DFT results

Within r²SCAN, magnesium molybdenum fluoride (MgMoF6) [P-31c, #163] (+0.8% biaxial strain in the (0001) plane) is found to have a calculated bandgap energy of 0.51 eV.
Within PET-OMat-S (machine-learned potential), palladium lead phosphide (Pd7PbP2) [I4/mmm, #139] is found to have an E_form of -0.44 eV per atom.
Within GFN1-xTB (tight binding), c-boron arsenide is found to have a volume per atom of 13.1 Å^3/atom. Measurements on it find a volume of 13.63 Å³/atom (diffraction).
Mg3TeSe2 [Immm, #71] (-1% biaxial strain in the (010) plane) was studied in HSE, where its volume per atom equals 21.9 Å^3/atom.
Within r2SCAN-L, the W-Ir-Pd compound WIr5Pd2 [Fmmm, #69] is found to have a N(E) within ~0.2 eV of E_F of 0.863 states/eV per atom.
Within SevenNet-l3i5 (machine-learned potential), magnesium silver phosphide (MgAg5P) [P4/mmm, #123] is found to have a bulk modulus of 79 GPa.
Ba2IrRhSb2F2 [P-4m2, #115] was studied in GGA-PBEsol, where its volume per atom equals 22.2 Å^3/atom.
CrCdO6I [P-31c, #163] (spins alternating (0001) planes) was studied in r²SCAN, where its volume per atom equals 12.1 Å^3/atom.
copper tin telluride (Cu2SnTe3) [Cmc21, #36] was studied in r²SCAN, where its D_calc equals 6.055 g/cc, its average nearest-neighbor distance equals 2.608 angstrom, its lattice constant a equals 12.95 angstrom, its b lattice parameter equals 7.454 angstrom, its lattice parameter c equals 7.146 angstrom and its mean bond length between the Cu site and its 4 nearest neighbours equals 2.576 angstrom. Experimentally, Cu2SnTe3 (cubic, F-43m) has a density of 6.29 g/cm³ (calculated from X-ray cell).
LiRhSi2 [P4/nmm] was studied in v2-sregTM, where its N(E) within ~0.2 eV of E_F equals 0.271 states/eV per atom.
C10H8N6 [P21] (at 0.5 GPa) was studied in HISS, where its calculated bandgap energy equals 5.17 eV.
AuSi4Sb2 [C2/m, #12] was studied in r²SCAN, where its D_calc equals 6.035 g/cc, its average nearest-neighbor distance equals 2.503 angstrom, its lattice constant a equals 13.84 angstrom, its b lattice parameter equals 3.797 angstrom, its lattice parameter c equals 6.327 angstrom and its cell angle beta (conventional cell) equals 113.8 deg.